DFT results

rVV10 predicts that orthorhombic titanium(III) oxide chloride in Pmmn (biaxial ε∥ = -1.5%, (001) plane) has a volume of 16.2 Å³/atom. In the lab, unstrained TiOCl (Pmmn) shows a volume of 17.14 Å³/atom (diffraction).
PET-OMat-S (machine-learned potential) gives cubic PtInSn in F-43m a volume of 22.8 Å³/atom.
PBEsol gives PtNi3Al4 in P4/mmm (+1% biaxial strain in the (100) plane) a density of states within about 0.2 eV of the Fermi level of 0.406 states/eV per atom.
PET-OMat-S (machine-learned potential) predicts that trigonal BeZnSe2 in P3m1 (+3% shear, axes [1-100] and [0001]) (remark: without LO-TO splitting) has a highest zone-center phonon of 494 cm-1.
PBEsol+D3 predicts that zinc-blende aluminum monophosphide (-1.6% axial strain in the [110] direction) has an energy relative to the unstrained cell of 2.029 meV/atom and a uniaxial stress, positive in tension of -1.999 GPa.
PBEsol predicts that cubic dilithium oxide in Pn-3m has a volume of 11.9 Å³/atom. Measurements on Li2O (Fm-3m) find a volume of 8.26 Å³/atom (diffraction).
r2SCAN gives NiFe in Pm-3m (remark: doubtful: it includes the strain energy of another functional's geometry) an energy relative to the P4/mmm structure of 114.3 meV/atom.
PBEsol predicts that a free-standing 2D crystal of Sn3Se4S2 (εyy = +2%, other strain components zero, y in-plane and ⊥ shortest lattice vector) has a hole mass (harmonic mean over directions) of 0.415 m_e, an energy relative to the unstrained cell of 2.962 meV/atom and a uniaxial stress, positive in tension of 1.254 N/m.
HSE06@PBE gives a free-standing 2D crystal of ordered W0.25Mo0.75O3 (-1% in-plane biaxial strain) (remark: doubtful) an ionization potential of 9.66 eV.
LDA predicts that trigonal HfTiTaN3 in P-3m1 (P-3m1 atomic arrangement with 33% mixed pairs) has a volume of 10.2 Å³/atom.
MEAM (force field) predicts that tetragonal MnFeNi6 in P4/mmm (external pressure of 5 GPa) has a volume of 11.0 Å³/atom.
non-SCC DFTB (tight binding) gives hexagonal carborundum in P63/mmc an energy relative to the R3m structure of 1119 meV/atom.
r2SCAN gives W2MoReS8 in Pmm2 (+1.5% biaxial strain in the (010) plane) a density of states within about 0.4 eV of the Fermi level of 0.232 states/eV per atom.
MACE-MPA-0 (machine-learned potential) predicts that rhombohedral copper(I) gallium oxide in R3m (remark: without LO-TO splitting) has a highest zone-center phonon of 529 cm-1. As measured, CuGaO2 (rhombohedral delafossite, R-3m) has a highest zone-centre phonon of 729 cm⁻¹ (Raman spectroscopy).
PBEsol predicts that orthorhombic FeCoB in Ima2 has a spin polarisation near the Fermi level of -24.52 % and a largest spin moment on one atom of 1.943 μB.
TPSS gives FeNiGe in P63/mmc a density of states within about 0.2 eV of the Fermi level of 0.972 states/eV per atom, a spin polarisation near the Fermi level of -58.94 % and a largest spin moment on one atom of 2.430 μB.